GFN1-xTB (tight binding) gives In2PAs in R3m a volume of 27 Å³/atom. PBE gives monoclinic LaSc2AlN4 in P2/m a transverse speed of sound in a polycrystal of 4.190 km/s and an elastic Debye temperature of 591.5 K. r²SCAN gives alpha-WSnO4 (+1.2% biaxial strain parallel to (010)) a lattice constant a of 5.683 Å, a lattice constant b of 11.68 Å, a lattice constant c of 5.072 Å, a density of 7.230 g/cm³, a mean distance to the nearest neighbour of 1.900 Å and a shortest distance from Sn to its first shell of neighbours of 2.185 Å. Experimentally, WSnO4 (Pnna) has a = 5.627, b = 11.649, c = 4.997 Å (diffraction, on the paper's own axes). PBE gives rhombohedral HfTi3C3N in R3m (-1.5% biaxial strain parallel to (0001)) a density of states within about 0.2 eV of the Fermi level of 0.183 states/eV per atom. GLLB-SC predicts that a two-dimensional (2D) nanosheet of InGe2SbS5 (biaxially strained in plane by +1.2%) has a hole mass (harmonic mean over directions) of 0.810 m_e. PBE predicts that monoclinic ordered Pb4CdS2.5Te2.5 in Cm has a lattice constant a of 31.83 Å, a lattice constant b of 4.392 Å, a lattice constant c of 9.075 Å, a density of 7.129 g/cm³, a mean distance to the nearest neighbour of 2.871 Å and a β of the conventional cell of 100.1 °. PBE gives A15 Ti3Ir (uniaxial strain ∥ [111]: -2.4%, transverse dimensions constant) a lowest optical phonon at the zone centre (negative if imaginary) of 119.5 cm⁻¹. PBE gives zinc-blende gallium nitride in F-43m a static permittivity of 11. In the lab, it shows a static permittivity of 9.4 (zincblende, 300 K).